formula & space group & functional & mean atomic volume [A^3/atom] & expt. \\
\hline
Ba$_{2}$BeH$_{6}$ & P3m1, trigonal & DFT-r2SCAN & 15.8 & - \\
LiMg2Rh & P63/mmc & DFT-r2SCAN & 17.3 & - \\
K$_{3}$B$_{6}$O$_{10}$Br & R3m, rhombohedral & DFT-PBE & 13.6 & volume 13.08 Å³/atom (293 K, diffraction) \\
Lu3Zn4 & I4/mmm & DFT-r2SCAN & 19.7 & - \\
FeCrO$_{3}$ & R3c, rhombohedral & DFT-HSE06 & 9.8 & - \\
Ru$_{2}$FeGa & P4/mmm, tetragonal & DFT-r2SCAN & 13.2 & - \\
filled skutterudite BaFe$_{4}$P$_{12}$ & - & DFT-r2SCAN & 14.4 & - \\
LuOCl & P4/nmm, tetragonal & DFT-HSE06 & 18.8 & - \\
Mn$_{3}$Al$_{2}$Si$_{4}$ & C2, monoclinic & DFT-r2SCAN & 11.9 & - \\
Na2Ti3O7 & P21/m & r²SCAN+rVV10 & 11.9 & volume 12.16 Å³/atom (diffraction) \\
BaSrGa$_{4}$H$_{4}$ & P$\bar{3}$m1, trigonal & DFT-r2SCAN & 16.6 & - \\
BeNiS$_{2}$ & P$\bar{4}$m2, tetragonal & r²SCAN+rVV10 & 14.9 & - \\